{"formula": "FrCsAt2", "sg": "P4/mmm", "case": "(001) plane strained biaxially by +1.6%", "xc": "r2SCAN", "remark": "without LO-TO splitting", "highest zone-center phonon [cm-1]": 49}
{"formula": "Hg2Zn4S5Se", "sg": "R3m", "xc": "HSE06", "remark": "without LO-TO splitting", "highest zone-center phonon [cm-1]": 334}
{"formula": "YRuSi", "sg": "P4/nmm", "xc": "PET-OMat-S (machine-learned potential)", "remark": "without LO-TO splitting", "highest zone-center phonon [cm-1]": 343}
{"formula": "Cu3PSe4", "sg": "P-43m", "xc": "r2SCAN", "remark": "without LO-TO splitting", "highest zone-center phonon [cm-1]": 316}
{"formula": "GeSiC", "sg": "Imm2", "xc": "PBEsol", "remark": "without LO-TO splitting", "highest zone-center phonon [cm-1]": 670}
{"formula": "HfTaTiSi6", "sg": "P2", "xc": "PET-OMAD-S (machine-learned potential)", "remark": "without LO-TO splitting", "highest zone-center phonon [cm-1]": 383}
{"formula": "CaNi3B", "sg": "P4mm", "xc": "HSEsol", "remark": "without LO-TO splitting", "highest zone-center phonon [cm-1]": 520}
{"formula": "SrCa4CdS6", "sg": "C2/m", "xc": "r2SCAN", "remark": "without LO-TO splitting", "highest zone-center phonon [cm-1]": 274}
{"formula": "Hf2GaBi3", "sg": "P-4m2", "case": "(001) plane strained biaxially by -1.5%", "xc": "PBEsol", "remark": "without LO-TO splitting", "highest zone-center phonon [cm-1]": 188}
{"formula": "Cu4ZnSn", "sg": "F-43m", "xc": "PBEsol", "remark": "without LO-TO splitting", "highest zone-center phonon [cm-1]": 339}
{"formula": "ordered Hg0.4Zn0.6S", "sg": "R3m", "xc": "SevenNet-l3i5 (machine-learned potential)", "remark": "without LO-TO splitting", "highest zone-center phonon [cm-1]": 314}
{"formula": "LiSc2NbO6", "sg": "R3", "case": "(0001) plane strained biaxially by +3%", "xc": "MACE-MPA-0 (machine-learned potential)", "remark": "without LO-TO splitting", "highest zone-center phonon [cm-1]": 683}
{"formula": "MgPdNiIn", "sg": "F-43m", "xc": "SOGGA11", "remark": "without LO-TO splitting", "highest zone-center phonon [cm-1]": 241}
{"formula": "YAu2Si2", "sg": "I4/mmm", "xc": "PBEsol", "remark": "without LO-TO splitting", "highest zone-center phonon [cm-1]": 490}
{"formula": "Ga3Al2P3N2", "sg": "R3m", "xc": "PBEsol", "remark": "without LO-TO splitting", "highest zone-center phonon [cm-1]": 602}
{"formula": "ordered Mg0.8Zn0.2S0.4Se0.6", "sg": "Imm2", "case": "(001) plane strained biaxially by -1.5%", "xc": "r2SCAN", "remark": "without LO-TO splitting", "highest zone-center phonon [cm-1]": 374}
{"formula": "Cu2CdSnSe3Te", "sg": "Cm", "case": "(010) plane strained biaxially by -0.5%", "xc": "PET-OMAD-S+D3(BJ) (machine-learned potential)", "remark": "without LO-TO splitting", "highest zone-center phonon [cm-1]": 231}
{"formula": "cinnabar (HgS)", "xc": "SevenNet-l3i5+D3(BJ) (machine-learned potential)", "remark": "without LO-TO splitting", "highest zone-center phonon [cm-1]": 324, "experimental value": "highest zone-centre phonon 347.6 cm⁻¹ (cinnabar, powder, Raman spectroscopy)"}
{"formula": "ordered In0.25Ga0.75P0.5As0.5", "sg": "Cm", "xc": "r2SCAN", "remark": "without LO-TO splitting", "highest zone-center phonon [cm-1]": 359}
{"formula": "Sr2TeBr2", "sg": "R-3m", "case": "+2.25% uniaxial strain along [0001]", "xc": "MACE-MPA-0+D3(BJ) (machine-learned potential)", "remark": "without LO-TO splitting", "highest zone-center phonon [cm-1]": 152}
{"formula": "Hf3MoCN3", "sg": "Amm2", "xc": "MACE-MPA-0 (machine-learned potential)", "remark": "without LO-TO splitting", "highest zone-center phonon [cm-1]": 554}
{"formula": "WMnAl", "sg": "I4mm", "xc": "r2SCAN", "remark": "without LO-TO splitting", "highest zone-center phonon [cm-1]": 363}
{"formula": "α-Sn", "sg": "Fd-3m", "case": "-0.5% biaxial strain in the (110) plane", "xc": "r2SCAN", "remark": "without LO-TO splitting", "highest zone-center phonon [cm-1]": 191, "experimental value": "Sn (alpha (diamond cubic), Fd-3m): highest zone-centre phonon 196.7 cm⁻¹ (film, 300 K, Raman mapping)"}
{"formula": "AlBAs2", "sg": "R3m", "case": "under uniaxial strain of -1% in the [1-100] direction", "xc": "CHGNet 0.3.0 (machine-learned potential)", "remark": "without LO-TO splitting", "highest zone-center phonon [cm-1]": 476}
{"formula": "orthorhombic GeS", "case": "under uniaxial strain of -0.8% in the [001] direction", "xc": "r²SCAN+rVV10", "remark": "without LO-TO splitting", "highest zone-center phonon [cm-1]": 336}
{"formula": "LaNiO3", "sg": "Imma", "case": "sheared by +1.5% between the [010] and [001] axes", "xc": "r2SCAN", "remark": "without LO-TO splitting", "highest zone-center phonon [cm-1]": 606}
{"formula": "CsCl-type RhIn", "sg": "Pm-3m", "xc": "HSE03", "remark": "without LO-TO splitting", "highest zone-center phonon [cm-1]": 173}
{"formula": "RbIO3", "sg": "Pmn21", "xc": "r2SCAN", "remark": "without LO-TO splitting", "highest zone-center phonon [cm-1]": 799}
{"formula": "VIr3", "sg": "P63/mmc", "xc": "PET-OMat-S (machine-learned potential)", "remark": "without LO-TO splitting", "highest zone-center phonon [cm-1]": 242}
{"formula": "K2CaIBr3", "sg": "Cm", "case": "under uniaxial strain of +1% in the [010] direction", "xc": "PBEsol", "remark": "without LO-TO splitting", "highest zone-center phonon [cm-1]": 200}
{"formula": "ordered GaP0.2As0.2Sb0.6", "sg": "R3m", "case": "(10-10) in-plane biaxial strain of +1.6%, no out-of-plane cell relaxation", "xc": "PET-OMAD-S (machine-learned potential)", "remark": "without LO-TO splitting", "highest zone-center phonon [cm-1]": 325}
{"formula": "Ta8Ni3C", "sg": "P422", "xc": "r2SCAN", "remark": "without LO-TO splitting", "highest zone-center phonon [cm-1]": 356}